MACE-MPA-0 (machine-learned potential) run on BiRuO3 [R3c] finished: shear modulus (VRH average) = 36.33 GPa, isotropic Young's modulus in the Voigt–Reuss–Hill (VRH) scheme = 99.25 GPa, second-order elastic constant C11 = 211.5 GPa, second-order elastic constant C12 = 155.1 GPa, second-order elastic constant C13 = 92.69 GPa, second-order elastic constant C33 = 116.0 GPa
LDA run on In4S3Te3 [R3m] finished: enthalpy of formation = -0.43 eV atom⁻¹
PBE+D3(BJ) run on InGa3Se3S [P3m1], -1% biaxial strain in the (0001) plane finished: harmonic mean of the directional hole effective masses = 0.272 m0, strain-induced change in total energy = 1.638 meV/atom, mean in-plane stress (negative in compression) = -1.075 GPa
LAK run on HfSn3Se8 [Pm-3m] finished: theoretical band gap = 0.00 eV
r2SCAN+D3(BJ) run on Te [Pm-3m], Pmma before structural optimization finished: density of states within about 0.4 eV of the Fermi energy = 0.557 states/eV per atom, ΔE relative to Pm-3m = -0.10 meV/atom
EAM (force field) run on L10 NiFe, Cmmm starting structure finished: V/N = 10.3 Å^3/atom; vs lab value: volume = 11.49 Å³/atom (diffraction)
MACE-MPA-0 (machine-learned potential) run on AgInPb2 [P-6m2] (remark: without LO-TO splitting) finished: highest-frequency Γ mode without LO–TO splitting = 135 cm^-1
r²SCAN run on NaW3O9 [P6/mmm] finished: density of states within about 0.4 eV of the Fermi energy = 0.133 states/eV per atom